Within r2SCAN meta-GGA, LaMg11Al in C2/m is found to have a compression modulus of 43 GPa.
AlGaMgTe2Se2 in C2, No. 5 was studied in r2SCAN+rVV10, where its compression modulus equals 36 GPa.
Within r2SCAN meta-GGA, Pd2Sr3O6 in C2/c, No. 15 is found to have a compression modulus of 107 GPa.
Within r2SCAN meta-GGA, Co3CrTi4 in P4/mmm, No. 123 is found to have a compression modulus of 152 GPa.
Within r2SCAN meta-GGA, Ru2Sc in Fd-3m, No. 227 is found to have a compression modulus of 201 GPa.
Within r2SCAN meta-GGA, Fe3MnZr2 in R-3m, No. 166 is found to have a compression modulus of 133 GPa.
Within r2SCAN meta-GGA, Pt3NiSr2Si4 in P-4m2, No. 115 is found to have a compression modulus of 119 GPa.
chalcopyrite CaGeN2 was studied in r2SCAN meta-GGA, where its compression modulus equals 126 GPa.
Within r2SCAN meta-GGA, α-Sr3P2O8 in R-3m, No. 166 is found to have a compression modulus of 96 GPa. Measurements on Sr3P2O8 (R-3m) find a bulk modulus of 89.5 GPa (powder, room-temperature synchrotron XRD in multianvil press to 20 GPa).
PdPtBi2 in P-3m1 was studied in r2SCAN meta-GGA, where its compression modulus equals 107 GPa.
Within r2SCAN meta-GGA, Bi2YbO4I in P4/mmm, No. 123 is found to have a compression modulus of 74 GPa.
Na(N2H4)2(BH4) in Cc was studied in r2SCAN meta-GGA, where its compression modulus equals 13 GPa.